Simulation summary

When vacancy-ordered double perovskite Cs2HfBr6 (111) (18.7 Å thick) is calculated with rMS-RPBEl, the ionisation energy is 6.3 eV.
When rhombohedral BaBiO3 (11-20) (12.4 Å thick) is calculated with r²SCAN+rVV10, the ionisation energy is 5.0 eV.
When the (010) surface of AlNbO4 (P21212) (9.9 Å film) is calculated with r2SCAN, the ionisation energy is 6.8 eV.
When tetragonal In2GaP2As (100) (I-4m2, tetragonal) (6.1 Å thick) is calculated with PBEsol, the ionisation energy is 5.0 eV.
When rhombohedral NaYSSe (11-20) (R3m, rhombohedral) (6.0 Å thick) is calculated with r2SCAN, the ionisation energy is 4.7 eV.
When orthorhombic BeCd2SeTe2 (100) (Imm2, orthorhombic) (8.4 Å thick) is calculated with TASK, the ionisation energy is 5.4 eV.
We ran HSE06 on monoclinic BiSO3F (010) (P21/m, monoclinic) (14.2 Å thick) and found that its ionisation energy is 7.1 eV.
When triclinic RbCdGeAs2 (010) (P-1, triclinic) (15.6 Å thick) is calculated with LDA, the ionisation energy is 3.9 eV.
We ran N12-SX on a (110) film of LiCl (about 12 Å thick, with Cu for the outermost Li) and found that its ionisation energy is 7.3 eV.
When a Cd-for-Ga substitution in a sheet of HgGaTeI (1-in-9 replacement) is calculated with SCAN+rVV10 (remark: doubtful), the ionisation energy is 5.4 eV.
We ran LDA on a sheet of ZrS2 (R-3m) (1 layer) and found that its ionisation energy is 6.5 eV. In experiments on ZrS2 (P-3m1), the ionisation energy is 6.9 eV (single crystal, (001) face, photoemission threshold).
We ran PBEsol+D3 on tetragonal ordered CdSe0.2Te0.8 (100) (I-4m2, tetragonal) (6.8 Å thick) and found that its ionisation energy is 5.3 eV.
We ran r2SCAN on a sheet of AuCoF6 (P-1) (2 layers) and found that its ionisation energy is 8.7 eV.
We ran EV93 on trigonal Cs2SiH6 (11-20) (P-3m1, trigonal) (5.7 Å thick) and found that its ionisation energy is 3.2 eV.
When a sheet of HfSSe (C2/c) (1 layer) is calculated with HSE12s, the ionisation energy is 6.6 eV.
We ran LDA on tetragonal Pb4GeSe5 (110) (I4, tetragonal) (13.4 Å thick) and found that its ionisation energy is 4.8 eV.
We ran r2SCAN on the (100) surface of Hf2PtSi2 (P4/mbm) (6.3 Å film) and found that its ionisation energy is 3.9 eV.
We ran r2SCAN on the (11-20) surface of CdZn2S3 (R3m) (3.9 Å film) and found that its ionisation energy is 6.4 eV.
We ran TASK on an isolated sheet of In2Sb4Se4Te5 (remark: doubtful) and found that its ionisation energy is 5.2 eV.
We ran TASK on an isolated sheet of monoclinic Ca2HgBr6 (C2/m, monoclinic) (3 layers thick) and found that its ionisation energy is 7.7 eV.
We ran MGGAC on monoclinic Ba4AgGe (001) (C2/c, monoclinic) (6.2 Å thick) and found that its ionisation energy is 2.5 eV.
We ran r2SCAN on the (11-20) surface of GaAl3As3Sb (P3m1) (6.1 Å film) and found that its ionisation energy is 5.4 eV.
We ran r²SCAN+rVV10 on an isolated sheet of monoclinic BaSe2O5 (C2/c, monoclinic) (2 layers thick) and found that its ionisation energy is 6.5 eV.
When an isolated sheet of monoclinic WMo2S3Te3 (Cm, monoclinic) (1-layer) is calculated with LDA (remark: doubtful), the ionisation energy is 6.0 eV.
When cubic KBaHgSb (110) (F-43m, cubic) (8.7 Å thick) is calculated with PBEsol, the ionisation energy is 3.1 eV.
When an isolated sheet of Bi2STeI2 is calculated with AM05 (remark: doubtful), the ionisation energy is 6.0 eV.
When the (11-20) surface of CaAuP (P63/mmc) (4.2 Å film) is calculated with PBEsol, the ionisation energy is 4.0 eV.
When the (100) surface of RbLiZnO2 (C2/m) (14.3 Å film) is calculated with r²SCAN+D3(BJ), the ionisation energy is 2.8 eV.
We ran HSE06 on orthorhombic Ag2GeTe3 (010) (Cmc21, orthorhombic) (11.4 Å thick) and found that its ionisation energy is 5.5 eV.
When the (010) surface of AgCuO2 (P21/c) (6.5 Å film) is calculated with HSE06, the ionisation energy is 5.7 eV.
We ran r²SCAN+D3(BJ)-ATM on tetragonal AgBSe2 (110) (I-42d, tetragonal) (4.0 Å thick) and found that its ionisation energy is 6.2 eV.
When an isolated sheet of monoclinic In6TeS3Se2 (Cm, monoclinic) (2 layers thick) is calculated with rev-vdW-DF2 (remark: doubtful), the ionisation energy is 6.1 eV.